Computed values

Formula & Space group & System & Theory & Result & expt. \\
\hline
trigonal Nb2Ru & No. 164 & - & DFT-r2SCAN & ΔEf -0.13 eV per atom & - \\
trigonal Li7Mn2O6F3 & No. 162 & - & a learned potential, quasi-harmonic to first order, on a structure that the potential relaxed and DFT didn't & average linear thermal expansion coefficient at 300 K (machine-learning potential) 19.8 ppm/°C; average Grüneisen parameter at 300 K from a machine-learning potential 1.58; (∂P/∂T)_V at 300 K from a machine-learned interatomic potential 6.04 MPa/K; MLIP-predicted coefficient of thermal expansion αa at 300 K 17.1 ppm/°C; linear thermal expansion coefficient along the b axis at 300 K from a machine-learned potential 17.1 ppm/°C; axial thermal expansivity (1/c)(dc/dT) at 300 K from an ML potential 25.3 ppm/°C & - \\
trigonal sodium hexafluorohafnate (Na2HfF6) & No. 162 & gap: HSE06, wavelength: 589, thickness: 500 & an independent-particle absorption spectrum (r²SCAN, shifted to HSE06's gap) & calculated energy of the absorption threshold above the fundamental gap 0.09 eV; refractive index at a wavelength of 589 nm 1.43; birefringence at a wavelength of 589 nm 0.003 & - \\
orthorhombic LiAgO & No. 67 & - & DFT-r2SCAN & hole effective mass in the heaviest direction 1.224 m0; smallest direct gap between the top two valence bands near the band edge 1.11 eV & - \\
VOBr & Pmmn & - & r²SCAN+rVV10 & V/N 17.9 Å³ per atom & volume 17.92 Å³/atom (diffraction) \\
hexagonal thallium(I) borohydride (TlBH4) & No. 186 & - & DFT-r2SCAN & calculated band-gap energy 3.75 eV & - \\
tetragonal LiPdH2 & No. 123 & - & DFT-r2SCAN & formation energy with respect to competing phases 9 meV per atom; N(EF) 0.11 per eV per atom & - \\
hexagonal SrHgSn & No. 186 & - & DFT-PBEsol & bulk resistivity at room temperature 66.6 μΩ·cm & - \\
trigonal MgBe2V2O8 & No. 147 & - & DFT-r2SCAN & V/N 11.1 Å³ per atom & - \\
tetragonal RbCuO & No. 139 & - & r²SCAN+rVV10 & calculated Eg (direct) 1.51 eV & - \\
Cd6Ti6TeO20 & P1 & - & DFT-r2SCAN & net magnetization 0.00 μ_B/atom & - \\
ThCuPO & P4/nmm & - & r²SCAN+rVV10 & V/N 15.6 Å³ per atom & - \\
orthorhombic sodium hydrogen selenide (NaHSe) & No. 31 & - & DFT-PBEsol & V/N 18.9 Å³ per atom & - \\
calcium hydroxide-II & - & - & DFT-HSE06 & calculated Eg (direct) 6.39 eV & - \\
face-centered cubic lead & - & (111) face & r²SCAN+rVV10 & E_vac − EF 3.64 eV & work function 4.05 eV (single crystal, (111) face, angle-resolved photoemission) \\
orthorhombic CsNaCuI3 & No. 63 & - & r²SCAN+rVV10 & net magnetization 0.00 μ_B/atom & - \\
tetragonal BaZn2GeSi & No. 107 & - & DFT-r2SCAN & r2SCAN resistivity of a square wire of width 8 nm at 300 K 60.8 μΩ·cm & - \\
orthorhombic RbLu2F7 & No. 65 & - & r²SCAN with spin-orbit coupling & r2SCAN spin splitting at the valence band maximum 0.000 meV; valence-band-edge Rashba constant calculated with r²SCAN 0.00 eV Å; r2SCAN spin splitting at the conduction band minimum 0.000 meV; αR (CBM, r2SCAN) 0.00 eV Å; valley splitting energy at the top of the valence band with the r2SCAN meta-GGA 0.000 meV & - \\
hexagonal calcium oxide (CaO) & No. 194 & - & DFT-r2SCAN & V/N 13.8 Å³ per atom & CaO (Fm-3m): volume 13.97 Å³/atom (293 K, diffraction) \\
tetragonal Cu2Be & No. 139 & - & DFT-r2SCAN & ρ 7.41 g/cm^3; formation energy with respect to competing phases 6 meV per atom; atomisation energy per atom 3.93 eV per atom; N(EF) 0.24 per eV per atom & - \\
Cs8Hf4SbF21 & P3m1 & - & r²SCAN, of the electrons alone & refractive index 1.663; birefringence magnitude 0.288 & - \\
Cr3Zn2C & P4132 & - & DFT-r2SCAN & ΔEf -0.01 eV per atom & - \\
BiI3-type vanadium(III) bromide & - & - & r²SCAN+rVV10 & net magnetization 0.00 μ_B/atom & - \\
triclinic Ta2Ru3RhB4 & No. 1 & - & DFT-r2SCAN & ΔEf -0.55 eV per atom & - \\